Calculated properties

compound, space group, case, functional, remark, result, expt.
EuBe3Al2O7, R3m, -, r2SCAN, -, cell volume per atom 8.9 Å³/atom, -
Na2LaAuO3, P4/mmm, -, r²SCAN+rVV10, -, net magnetization 0.00 Bohr magnetons per atom, -
iron trifluoride, P6_322, -, r²SCAN+U, -, net magnetization 0.00 Bohr magnetons per atom, -
RbKTe3, Pmmn, -, r2SCAN, -, formation energy per atom -0.86 eV per atom, -
EuYClF4, P4/nmm, -, r2SCAN, -, formation energy per atom -4.01 eV per atom, -
NbBS, R3m, -, r²SCAN+rVV10, -, cell volume per atom 14.0 Å³/atom, -
Sr3Ir(CN)3, P63/m, -, r2SCAN, -, ρ 4.78 g/cc; E_coh 5.75 eV per atom, -
SrAg4Si2, Cmmm, -, r2SCAN, -, cell volume per atom 19.4 Å³/atom, -
KBeSb, P6_3/mmc, start: r²SCAN, GW (G0W0@r²SCAN), -, calculated bandgap energy 1.82 eV, -
GdNpO4, P4/mmm, -, r2SCAN, the magnetic order is undecided, net magnetization 1.50 Bohr magnetons per atom, -
ScMgAl, Cmmm, -, r2SCAN, -, net magnetization 0.00 Bohr magnetons per atom, -
beta-ruthenium tetraphosphide, -, -, r²SCAN+rVV10, -, cell volume per atom 15.5 Å³/atom, volume 15.44 Å³/atom (diffraction)
manganese metavanadate, C2, -, HSE06, -, calculated bandgap energy 3.19 eV, "MnV2O6 (C2/m): band gap 1.31 eV (powder, diffuse reflectance)"
CuVO3, Im-3, -, r2SCAN, -, cell volume per atom 9.4 Å³/atom, -
SbTeCl, P3m1, -, "diffusion Monte Carlo on cohesion (with LDA's fixed nodes, against r²SCAN+rVV10)", -, change in cohesive energy on going from DFT to diffusion QMC -0.19 eV per atom, -
chalcopyrite copper indium telluride, -, -, r2SCAN, -, cell volume per atom 30.3 Å³/atom, volume 29.33 Å³/atom (diffraction)
YAl3C3, P6_3/mmc, -, r²SCAN+rVV10, -, ρ 3.92 g/cc; energy relative to competing phases -82 meV per atom; E_coh 5.98 eV per atom, -
Ba2ZrSnO6, Fm-3m, -, derived from G0W0 with the Bethe-Salpeter equation (from r²SCAN), -, calculated absolute difference between the optical band gap and 5.2 eV 0.53 eV, -
Ti2Nb2Ga, I4/mmm, -, r2SCAN, -, maximum local magnetic moment 0.68 Bohr magnetons; μ_0M 0.25 T; absolute spin polarisation at the Fermi level 19 %; min(E_non-FM) − E_FM 6 meV per magnetic atom, -
UON, F-43m, -, r2SCAN, -, formation energy per atom -2.60 eV per atom, -
LuIr3B2, P6/mmm, -, r2SCAN, -, modulus of rigidity (G) 135.5 GPa; E-modulus 348 GPa, -
LaIrC2, P4_1, -, r2SCAN, -, cell volume per atom 15.2 Å³/atom, -
Fr3Bi2Cl9, R3m, -, r²SCAN+rVV10, -, ρ 5.03 g/cc; energy relative to competing phases 8 meV per atom, -
AlVF6, R-3, -, r²SCAN+U, -, formation energy per atom -3.53 eV per atom, -